Calculations on a neutral K vacancy in K2NiPbN6O12 (Fm-3) (44-atom cell, from the pure elements) with DFT (PBEsol) yield a defect formation enthalpy ΔH$_f$ of 3.00 eV.

With r2SCAN+SOC, we obtain for In$_7$Ag (P$\bar{6}$m2, #187) (remark: doubtful: it includes the strain energy of another functional's geometry) a formation energy from the elements of 0.06 eV/atom.

Calculations on ErAgTe$_2$ (P$\bar{4}$2$_1$m, #113) with PBEsol+U+SOC yield a largest atomic spin magnetic moment of 2.799 μB and a largest orbital moment magnitude on any atom of 3.331 μB.

With OFR2, we obtain for the neutral Se vacancy (V$_{\mathrm{Se}}$) in ordered YTe$_{0.5}$Se$_{0.5}$ (P4mm, #99) (32-atom supercell, referenced to the pure elements) (remark: doubtful: it includes the strain energy of another functional's geometry) a defect formation enthalpy ΔH$_f$ of 4.15 eV.

With DFT (PBEsol), we obtain for MnCrIr$_6$ (P$\bar{6}$m2, #187) an electronic DOS in a window of about ±0.4 eV centered on the Fermi energy of 0.876 states/eV per atom, a spin polarization near the Fermi level of 32.10 %, a G$_H$ of 180.1 GPa, an E$_{VRH}$ of 458.9 GPa, a highest phonon frequency at q = 0 for the cell used in the calculation of 246.9 cm^-1 and a largest atomic spin magnetic moment of 2.115 μB.

With optB88-vdW, we obtain for an In atom occupying a Pd lattice site (In$_{\mathrm{Pd}}$) in PdSnF$_6$ (P$\bar{3}$1c, #163) (substitution level 1/6) (remark: doubtful: it includes the strain energy of another functional's geometry) an energy of substitution of -4.58 eV.

Calculations on neutral antisite Bi on the Ti sublattice (Bi$_{\mathrm{Ti}}$) (site 2 of 2) in Ti$_4$GeC$_2$Bi (P$\bar{6}$m2, #187) (simulation box of 32 atoms) with HSE06 hybrid DFT yield an electronic DOS in a window of about ±0.4 eV centered on the Fermi energy of 0.459 states/eV per atom.

Calculations on ZrTiSeTe$_3$ (Pm, #6) with DFT-LDA yield an electronic DOS in a window of about ±0.4 eV centered on the Fermi energy of 0.453 states/eV per atom.

With r2SCAN+D3(BJ), we obtain for TaNbSnO$_6$ (C2, #5) a formation energy from the elements of -2.68 eV/atom.

Calculations on a neutral Cu interstitial defect (Cu$_{\mathrm{i}}$) in MgIn$_2$Se$_4$ (P$\bar{4}$2m, #111) (28-atom supercell, referenced to the pure elements) with HSE06 hybrid DFT (remark: doubtful: it includes the strain energy of another functional's geometry) yield a defect formation enthalpy ΔH$_f$ of 0.75 eV.

With TASK, we obtain for an As atom occupying a Ta lattice site (As$_{\mathrm{Ta}}$) in M'-YTaO$_4$ (substitution level 1/4) a calculated max. energy gap near E$_F$ of 5.108 eV and a calculated electronic gap between occupied and empty levels of 5.108 eV. In experiments on YTaO4 (P2/c), the optical gap is 5.1 eV (at an unstated temperature, from absorption and luminescence, on a powder).

With HSE06 hybrid DFT, we obtain for a (100)-oriented surface of YBiV$_2$O$_8$ (I$\bar{4}$m2, #119) (10.8 Å thin film) a calculated E$_g$ (direct) of 4.245 eV. Experiment gives bulk Bi0.5Y0.5VO4 (alloy, I41/amd) a band gap of 2.7 eV (diffuse reflectance onset).

With DFT-LDA, we obtain for LaAlPbGe (P3m1) a V/N of 25.2 Å^3/atom.

With r2SCAN meta-GGA, we obtain for a (10$\bar{1}$1)-oriented surface of LaY$_4$ (R$\bar{3}$m, #166) (9.2 Å thin film) an electronic DOS in a window of about ±0.2 eV centered on the Fermi energy of 1.888 states/eV per atom.

Calculations on the (001) surface of UWC2 (Pnma) (11.0 Å film) with DFT (PBEsol) yield a workfunction of 4.86 eV.

With DFT (PBEsol), we obtain for a Ga atom occupying an Au lattice site (Ga$_{\mathrm{Au}}$) in TiAu$_4$ (C2/m, #12) (substitution level 1/24) an energy of substitution of 0.59 eV.